First-principles data

We ran GFN1-xTB (tight binding) on Mo2W2S3Se5 (P3m1, #156) (+1.5% biaxial strain in the (0001) plane, other dimensions held) and found that its calculated band gap Eg is 0.50 eV.

We ran PBE on ordered In0.5Ga0.5N (P-4m2, #115) (-2% uniaxial strain along [100]) and found that its c-axis length is 4.900 Å, its mass density is 6.442 g/cc, its mean nearest-neighbour distance is 2.032 Å, its distance from nitrogen to the closest atom in its first coordination shell is 1.985 Å, its distance from N to its farthest first-shell neighbor is 2.163 Å and its mean strain normal to the load axis is 0.528 %.

We ran HSE06@PBE on NbNaO3 (P4/mbm, #127) (at 8 GPa) and found that its calculated band gap Eg is 3.72 eV. In experiments on NbNaO3 (orthorhombic perovskite, Pbcm) at ambient pressure, the band gap is 3.45 eV.

We ran PBE+U on Sn2NiO5 (Cmcm, #63) and found that its magnetization M is 0.00 μB per atom.

We ran MACE-MPA-0 (machine-learned potential) on Sn3AgAu2 (P-3m1, #164) (remark: without LO-TO splitting) and found that its maximum zone-center phonon frequency (no LO-TO splitting) is 150 cm^-1.

When LaTi2S4I (P4/mmm) is calculated with SevenNet-l3i5 (machine-learned potential), the average volume per atom is 27.6 Å^3/atom.

We ran r2SCAN on MnIr2Sr3O9 (P63mc, #186) and found that its magnetization M is 0.00 μB per atom.

We ran PBEsol on WIr3O8 (C2/m) (+1.5% biaxial strain in the (100) plane, other dimensions held) and found that its mean nearest-neighbour distance is 1.979 Å, its distance from oxygen to the closest atom in its first coordination shell is 1.965 Å and its distance from O to its farthest first-shell neighbor is 2.068 Å.

When NbGe2 (I4/mmm, #139) is calculated with PBEsol, the average volume per atom is 16.0 Å^3/atom.

We ran PET-OMAD-S (machine-learned potential) on TaW4CN4 (P-6m2) (+2% biaxial strain in the (0001) plane) and found that its average volume per atom is 10.5 Å^3/atom.

We ran r2SCAN on ordered Ga0.5Al0.5P (R3m, #160) and found that its average volume per atom is 20.7 Å^3/atom.

When AlCu2InO4 (P-3m1) is calculated with PBE, the enthalpy of formation is -1.48 eV atom⁻¹.

We ran LDA on PbIrPAs (P3m1) (+2% biaxial strain in the (0001) plane, other dimensions held) and found that its mean density of states in a window of roughly ±0.2 eV centred on EF is 0.424 states/eV per atom and its average Fermi velocity is 6.227 10⁵ m/s.

When Si3CGe2 (Cm) (+1% biaxial strain in the (010) plane) is calculated with r2SCAN, the mean density of states in a window of roughly ±0.4 eV centred on EF is 0.118 states/eV per atom.

We ran PET-OMat-S (machine-learned potential) on ordered AlP0.75Sb0.25 (Cm, #8) and found that its lowest zone-centre optic mode frequency (negative when imaginary) is 65.45 cm^-1.

We ran PBEsol on SnZrCaPbO6 (F-43m, #216) (remark: doubtful) and found that its me* is 0.36 m₀.

When InScSiS (P3m1, #156) is calculated with PBE+D3(BJ), the mass density is 3.816 g/cc, the mean nearest-neighbour distance is 2.560 Å, the lattice constant a is 4.367 Å, the c-axis length is 5.794 Å and the avg. NN distance at the Si site (4 neighbors) is 2.657 Å.

We ran HSE06@PBE on ordered Zr0.75Hf0.25O2 (P-4m2, #115) and found that its calculated band gap Eg is 6.18 eV.

When Os2Ti (P63/mmc, #194) is calculated with PBEsol, the calculated band gap Eg is 0.00 eV.

When ScLaO3 (P3m1, #156) (at 16 GPa) is calculated with HSE06, the calculated band gap Eg is 5.24 eV. As measured, ScLaO3 (Pnma) at ambient pressure has a band gap of 6.0 eV (onset of optical conductivity).

We ran PBE0 on ordered Sn0.25Si0.25Ge0.5 (P-4m2, #115) (+1% biaxial strain in the (001) plane) and found that its calculated Eg^dir is 1.022 eV.

When SnCaO2S (P4/mmm, #123) is calculated with PBE, the mass density is 4.340 g/cc, the mean nearest-neighbour distance is 2.310 Å, the lattice constant a is 4.064 Å, the c-axis length is 5.163 Å and the avg. NN distance at the Sn site (4 neighbors) is 2.032 Å.

We ran r2SCAN on ordered K0.5Na0.5H (P4/mmm, #123) (+4.5% shear strain between [110] and [001]) (remark: doubtful; without LO-TO splitting) and found that its maximum zone-center phonon frequency (no LO-TO splitting) is 840 cm^-1.

When WMoS4 (Pm) (+2.25% biaxial strain in the (001) plane, other dimensions held) is calculated with rev-vdW-DF2, the calculated band gap Eg is 0.68 eV. When unstrained WMoS4 (alloy, P63/mmc) is measured, the band gap is 1.4 eV (photoluminescence at ambient conditions).